DFT results

Ag3CrF7 (Cm), (110) surface, ending in AgF over F, Ag and F by DFT (r2SCAN) -> work function 7.5 eV
Mn2CoAl (F-43m), (111) surface, ending in Mn over Al by DFT (r2SCAN) -> work function 3.2 eV
Nb<sub>4</sub>V<sub>2</sub>Si<sub>5</sub>(010) surface (Ibam), outermost layer Si, subsurface NbSi by DFT (r2SCAN) -> work function 4.7 eV
Pd5B2 (C2/c), (110) surface, ending in PdB over Pd by DFT (r2SCAN) -> work function 4.7 eV
La<sub>5</sub>Ge<sub>6</sub>(001) surface (Cmmm), outermost layer La<sub>3</sub>Ge<sub>2</sub>, subsurface La<sub>2</sub>Ge<sub>4</sub> by DFT (r2SCAN) -> work function 3.2 eV
Gd<sub>2</sub>CBr(0001) surface (P6<sub>3</sub>/mmc), outermost layer Gd, subsurface C by DFT (r2SCAN) -> work function 3.6 eV
MnAl<sub>6</sub>(110) surface (Cmcm), outermost layer Al, subsurface 2 Al by DFT (r2SCAN) -> work function 4.2 eV
Sc<sub>2</sub>InSe<sub>4</sub>(001) surface (Cmcm), outermost layer Se, subsurface Sc by DFT (r2SCAN) -> work function 4.8 eV
CrB-type SrGe (Cmcm), (001) surface, ending in half a plane of SrGe over SrGe by DFT (r2SCAN) -> work function 2.9 eV
BaIrGe3 (I4mm), (100) surface, ending in BaIrGe3 over BaIrGe3 by DFT (r2SCAN) -> work function 3.6 eV
BaMnSb<sub>2</sub>(101) surface (I4/mmm), outermost layer Sb, subsurface Sb and Mn by r2SCAN+rVV10 -> work function 4.5 eV
Fe<sub>5</sub>B<sub>2</sub>P(110) surface (I4/mcm), outermost layer 2 Fe, subsurface Fe<sub>2</sub>P<sub>2</sub> by DFT (r2SCAN) -> work function 4.4 eV
ZrCu<sub>4</sub>Ag(110) surface (F-43m), outermost layer half a layer of Cu, subsurface ZrCu<sub>2</sub>Ag by DFT (r2SCAN) -> work function 4.5 eV
Sc<sub>3</sub>Ir<sub>4</sub>Al(001) surface (Pmmm), outermost layer ScIr, subsurface IrAl by DFT (r2SCAN) -> work function 4.2 eV
Ca<sub>2</sub>YIrO<sub>6</sub>(010) surface (P2<sub>1</sub>/c), outermost layer O, subsurface O by DFT (r2SCAN) -> work function 4.5 eV
LaRhIn5 (P4/mmm), (101) surface, ending in La over In by DFT (r2SCAN) -> work function 2.7 eV
LiFe<sub>6</sub>Ge<sub>4</sub>(0001) surface (R-3m), outermost layer LiGe<sub>2</sub>, subsurface 3 Fe by DFT (r2SCAN) -> work function 4.3 eV
Bi4As3S (Pm), (10-1) surface, ending in 2 As over 2 Bi by r2SCAN+rVV10 -> work function 4.0 eV
Sc<sub>2</sub>Mg<sub>2</sub>CuAu<sub>2</sub>Zn(001) surface (P-4m2), outermost layer AuZn, subsurface ScMg by DFT (r2SCAN) -> work function 4.2 eV
LaSbTe(001) surface (P4/nmm), outermost layer Te, subsurface La by r2SCAN+rVV10 -> work function 5.5 eV
Zr6InSn (P-6m2), (10-11) surface, ending in 2 Zr over 2 Zr and ZrSn by DFT (r2SCAN) -> work function 3.5 eV
La2Co3NiP4 (P-4m2), (100) surface, ending in LaCoNiP2 over LaCo2P2 by DFT (r2SCAN) -> work function 3.8 eV
Gd<sub>3</sub>Ir(100) surface (Pnma), outermost layer 2 Gd, subsurface Ir by DFT (r2SCAN) -> work function 2.9 eV
Pd (Fm-3m), (110) surface, ending in Pd over Pd by DFT (r2SCAN) -> work function 4.7 eV; vs measured: work function = 5.07 eV ((110) face, from a review of measurements)